Simulation summary

crystal, space group, case, functional, remark, top zone-centre optical mode [cm⁻¹], experiment
Sb2 Te3, "R3̄m, #166", uniaxial [112̄0] strain of -1.5%, PET-OMAD-S+D3(BJ) (machine-learned potential), without LO-TO splitting, 165, "unstrained Sb2 Te3 (rhombohedral layered tetradymite type, R-3m): highest zone-centre phonon 165.3 cm⁻¹ (single crystal, 300 K, Raman spectroscopy)"
B1 In3 N4, "Pm, #6", -, GFN1-xTB (tight binding), without LO-TO splitting, 894, -
Br1 Cs2 I5 Zr1, "I4mm, #107", -, LDA, without LO-TO splitting, 220, -
ordered Sn₀.₂₅Si₀.₇₅, "P3m1, #156", uniaxial [11̄00] strain of +1.2%, PET-MAD-S 1.6 (machine-learned potential), without LO-TO splitting, 467, -